Computed values

vdW-DF3-opt1 run on BaZrAs2O8 [C2/m] finished: atomic volume = 15.8 Å³ per atom
PET-OMat-S+D3(BJ) (machine-learned potential) run on triclinic V2O5 [P-1, No. 2], +2% uniaxial strain along [100] finished: atomic volume = 13.4 Å³ per atom [measured: unstrained V2O5 (Pmmn): volume 12.65 Å³/atom (diffraction)]
MS2 run on orthorhombic BiSbF6 [Amm2, No. 38] finished: atomic volume = 13.9 Å³ per atom
optB88-vdW run on Li2CdGeS2Se2 [C2] finished: atomic volume = 23.2 Å³ per atom
PET-OMat-S (machine-learned potential) run on tetragonal HfFeNiSi2 [I-4m2, No. 119], -2.4% uniaxial strain along [001] finished: atomic volume = 13.4 Å³ per atom
DFT (PBEsol) run on Hf2ZrTiN4 [Cmmm] finished: atomic volume = 11.0 Å³ per atom
AM05 run on tetragonal CuAg2VTe4 [P-42m, No. 111] finished: atomic volume = 29.8 Å³ per atom
DFT (PBEsol) run on Cs [R-3m] finished: atomic volume = 109.1 Å³ per atom [measured: Cs (Im-3m): volume 111.66 Å³/atom (78 K, diffraction)]
r2SCAN+SOC run on hexagonal LuTaN2 [P6_3/mmc, No. 194] finished: atomic volume = 11.5 Å³ per atom
DFT (PBEsol) run on tetragonal Sb2O2Se [I4/mmm, No. 139] finished: atomic volume = 16.5 Å³ per atom
PET-MAD-S 1.6 (machine-learned potential) run on tetragonal AgCu5 [P4/mmm, No. 123], at 10 GPa finished: atomic volume = 11.7 Å³ per atom
PET-OMat-S (machine-learned potential) run on trigonal Cu2GeTe3 [P31m, No. 157] finished: atomic volume = 27.7 Å³ per atom
PET-MAD-S 1.6 (machine-learned potential) run on rhombohedral InGaSb2 [R3m, No. 160] finished: atomic volume = 32.0 Å³ per atom
HSE06 hybrid DFT run on orthorhombic Fe3RuGa12 [Amm2, No. 38] finished: atomic volume = 16.0 Å³ per atom
r2SCAN meta-GGA run on orthorhombic InB2As3 [Imm2, No. 44] finished: atomic volume = 17.7 Å³ per atom
HSE06 hybrid DFT run on monoclinic WAu5 [P2/m, No. 10] (remark: doubtful: the cells may be in different spin or electronic states, so their differences needn't come from the stated change) finished: atomic volume = 17.1 Å³ per atom